DFT results

According to LDA, Ga5AsSb4 [P4/mmm] has a density of 7.198 g/cm³, a mean distance to the nearest neighbour of 2.942 Å, a lattice constant a of 3.641 Å, a lattice constant c of 15.85 Å and a mean distance from the Ga site to its 14 nearest neighbours of 3.222 Å. At the PBEsol level, HfMoO5 [Cm, No. 8] (Cm order with 71% unlike pairs) shows a density of 5.943 g/cm³, a mean distance to the nearest neighbour of 1.847 Å, a lattice constant a of 7.774 Å, a lattice constant b of 7.641 Å, a lattice constant c of 6.970 Å and a β of the conventional cell of 106.9 °. In experiments on FeTe (P4/nmm), the density is 6.8 g/cm³ (tetragonal, 298 K) and a = 3.827, c = 6.293 Å (295 K, powder X-ray diffraction). At the rev-vdW-DF2 level, tetragonal FeTe shows a density of 7.208 g/cm³, a mean distance to the nearest neighbour of 2.566 Å, a lattice constant a of 3.620 Å, a lattice constant c of 6.451 Å and a mean distance from the Te site to its 4 nearest neighbours of 2.573 Å. In experiments on unstrained HfSiO4 (hafnon (zircon type), I41/amd), the density is 6.97 g/cm³. At the PBE level, HfSiO4 [F-43m] (-1.6% biaxial strain in the (001) plane) shows a density of 3.234 g/cm³, a mean distance to the nearest neighbour of 1.680 Å, a shortest distance from Hf to its first shell of neighbours of 1.932 Å, a longest distance from Hf to its first shell of neighbours of 1.932 Å and a strain normal to the (001) plane of 2.433 %. According to PBEsol, Mo3Nb2Cr3N8 [Pm, No. 6] (remark: not the ground state) has a density of 8.074 g/cm³, a mean distance to the nearest neighbour of 2.059 Å, a lattice constant a of 5.108 Å, a lattice constant b of 2.964 Å, a lattice constant c of 10.21 Å and a β of the conventional cell of 99.25 °. According to PBEsol, TaNi3GeSi3 [Pm, No. 6] has a density of 8.081 g/cm³, a mean distance to the nearest neighbour of 2.355 Å, a lattice constant a of 5.662 Å, a lattice constant b of 2.901 Å, a lattice constant c of 6.432 Å and a β of the conventional cell of 91.41 °. At the PBE level, zinc blende InBi shows a density of 6.677 g/cm³, a mean distance to the nearest neighbour of 2.968 Å, a lattice constant a of 6.855 Å and a shortest distance from Bi to another atom of 2.968 Å. According to rVV10, WZrS2Te2 [P-6m2, No. 187] has a density of 7.040 g/cm³, a mean distance to the nearest neighbour of 2.726 Å, a lattice constant a of 3.376 Å, a lattice constant c of 14.20 Å and a mean distance from the Zr site to its 6 nearest neighbours of 2.973 Å.